Simulation summary

We ran r²SCAN on PtIrLu2 [Fm-3m, #225] and found that its formation enthalpy is -1.16 eV per atom.
We ran r²SCAN on Sr3Li4Ge2N6 [C2/m, #12] and found that its D_calc is 4.46 g cm⁻³, its energy relative to the most stable decomposition products is -14 meV atom⁻¹ and its cohesive energy E_c is 3.94 eV per atom.
When LiBeBO3 [P63/m] is calculated with r²SCAN, the volume is 8.4 Å³/atom. In the lab, LiBeBO3 (P-1) shows a volume of 8.54 Å³/atom (293 K, diffraction).
We ran r²SCAN on HfScN2 [Fd-3m, #227] and found that its D_calc is 9.11 g cm⁻³, its energy relative to the most stable decomposition products is -3 meV atom⁻¹, its cohesive energy E_c is 7.10 eV per atom and its N(E_F) is 0.22 per eV per atom.
We ran rev-vdW-DF2 on Tl2Na2OBr2 [I4/mmm, #139] and found that its formation enthalpy is -1.15 eV per atom.
When InHfRu2 [Fm-3m, #225] is calculated with r²SCAN, the net magnetic moment μ is 0.00 μB per atom.
We ran HSE on YAlO3 [R-3c] and found that its theoretical band gap is 6.75 eV.
When Mg2SiC2 [I-42d, #122] is calculated with r²SCAN, the D_calc is 2.81 g cm⁻³ and the cohesive energy E_c is 4.67 eV per atom.
When lutetium bromide (LuBr3) [R-3, #148] is calculated with DD-r2SCANH with spin-orbit coupling, the smallest vertical gap relative to the band gap E_g, both from DD-r2SCANH is 0.40 eV.
When Li2PtAl [F-43m] is calculated with r²SCAN, the net magnetic moment μ is 0.00 μB per atom.
When lead squarate (PbC4O4) [I4/mcm, #140] is calculated with r2SCAN, of the electrons alone, at long wavelengths, the Δn is 0.357 and the n is 2.109.
When GdSbO2Br2 [P4mm, #99] is calculated with r2SCAN+rVV10, the quadrupole coupling eQV_zz of ¹²¹Sb is 4.31 mm/s.
When CoScB2O6 [R-3, #148] is calculated with r²SCAN, the net magnetic moment μ is 0.00 μB per atom.
When K3Pd2AuH7 [Pmmm] (wavelength: 633, thickness: 10) is calculated with r2SCAN+rVV10, the CIE b* is 17, the C*_ab is 20, the fraction of incident solar radiation absorbed by a flat surface is 44 %, the T_vis (daylight, 10 nm thick film) is 72 %, the energy width of the hyperbolic regime is 2.06 eV and the absolute reflectance anisotropy between polarizations at 633 nm is 55 points.
When LiSi2N3 [Cmc2_1, #36] is calculated with r²SCAN, the D_calc is 3.00 g cm⁻³ and the cohesive energy E_c is 5.54 eV per atom.
When CdPtSr [Pnma, #62] is calculated with anisotropic Eliashberg theory in r2SCAN, the superconducting transition temperature from anisotropic Eliashberg theory with the r2SCAN functional is 0.0 K.